Simulation summary

1. MnCo2Ni (Pmm2, #25), (110) surface, 6.1 Å thick film: DFT (PBE) density of states within about 0.2 eV of the Fermi level 1.249 states/eV per atom, spin polarisation near the Fermi level -53.94 %, largest spin moment on one atom 3.507 μB
2. Mg6Se2STe3 (P-62m, #189): DFT-LDA mean electron effective mass 0.32 electron masses
3. CoNi3Al4 (Im-3m, #229), neutral Ni_Al defect, vs. pure elements, 32 atoms/cell: SevenNet-0 (machine-learned potential) formation energy 0.9 eV
4. Ba2N (dibarium nitride) (R-3m, #166), (11-20) surface, 9.9 Å thick film: r2SCAN meta-GGA mean distance to the nearest neighbour 2.534 Å, distance between the film's outermost nuclei 8.323 Å, shortest distance between two atoms 2.457 Å
5. Co, (001) film, about 9 Å thick, with Ru for the outermost Co: RPBE density of states within about 0.2 eV of the Fermi level 1.388 states/eV per atom, spin polarisation near the Fermi level -33.11 %, largest spin moment on one atom 1.727 μB
6. ordered HfSSe0.5Te0.5 (P3m1, #156), neutral Va_Hf defect (6-fold site), 24-atom supercell: r2SCAN meta-GGA (remark: doubtful: the cell, or its vacuum, may be too small for this result) density of states within about 0.4 eV of the Fermi level 0.166 states/eV per atom
7. ordered Cd0.8Zn0.2Te (Imm2, #44): DFT (PBE) lattice constant a 4.596 Å, lattice constant b 23.03 Å, lattice constant c 6.512 Å, density 5.556 g/cm³, mean distance to the nearest neighbour 2.782 Å, shortest distance between two atoms 2.677 Å
8. skippenite (Bi2Se2Te) (R-3m, #166), sheet, 3 monolayers: HSE06@PBE theoretical smallest direct gap 1.069 eV [experimental value: bulk Bi2Se2Te (alloy, R-3m): band gap 0.25 eV (ARPES at 10-80 K)]
9. Fe2PtNi (Pmmm): DFT-LDA density of states within about 0.2 eV of the Fermi level 0.759 states/eV per atom, mean Fermi velocity 3.375 10⁵ m/s, spin polarisation near the Fermi level -25.62 %, largest spin moment on one atom 2.573 μB
10. rutile-type zirconia (P42/mnm, #136), (001) surface, 8.2 Å thick film: DFT (PBE) surface energy 1.8 J/m² [experimental value: ZrO2 (monoclinic, P21/c): mean surface energy 1.9 J/m² (surface enthalpy, derived from experimental data)]
11. PbBiFeTiO6 (Imm2, #44): HSEsol net magnetic moment 0.5 μB per atom
12. ordered BaI1.75Cl0.25 (Pm, #6): DFT-LDA mean distance from Cl to its 12 nearest neighbours 3.685 Å, mean distance from I to its 12 nearest neighbours 3.837 Å
13. ordered Ga0.2Al0.8P (R3m, #160), (11-20) surface, 7.8 Å thick film: DFT (PBE) ionization potential 5.7 eV
14. In4HfGeSi2O14 (Cm, #8): HSEsol theoretical band gap 4.1 eV
15. BiSbSeTe2, neutral Va_Te defect (next to 2 Bi and 1 Sb) in a sheet, 20-atom supercell: DFT-LDA (remark: doubtful) ionization potential 5.0 eV
16. Hf2Zr2CN3 (R-3m, #166), neutral Va_C defect, vs. pure elements, 32 atoms/cell: r2SCAN meta-GGA (remark: doubtful) formation energy 2.6 eV
17. NaBH8O7 (P-1), neutral H vacancy (site 2 of 8), 34-atom cell, from the pure elements: DFT-LDA (remark: doubtful: it includes the strain energy of another functional's geometry) formation energy 3.5 eV
18. MnP-type NiSi (Pnma), (100) surface, 5.1 Å film: DFT (PBE) density of states within about 0.2 eV of the Fermi level 0.771 states/eV per atom
19. ordered AgBr0.75Cl0.25 (Pm-3m, #221): TPSS (remark: doubtful: it includes the strain energy of another functional's geometry) energy of mixing from AgCl and AgBr in the Fm-3m structure 4.069 meV/atom
20. TaW7N8 (Pm, #6), neutral Va_W defect (site 2 of 7), 32-atom supercell: DFT-LDA density of states within about 0.4 eV of the Fermi level 0.395 states/eV per atom
21. BiSbTe3 (R-3m, #166), sheet, 1L: r2SCAN+D4 theoretical smallest direct gap 1.187 eV
22. ScInN2 (P3m1): HSEsol theoretical smallest direct gap 2.460 eV
23. ordered W0.5Mo0.5Si2 (C2/m, #12): PET-MAD-S 1.6 (machine-learned potential) shear modulus (Hill average) 177.2 GPa, Young's modulus (Hill average) 408.7 GPa
24. WMo2CrN4 (P-3m1, #164): r2SCAN meta-GGA density of states within about 0.4 eV of the Fermi level 0.481 states/eV per atom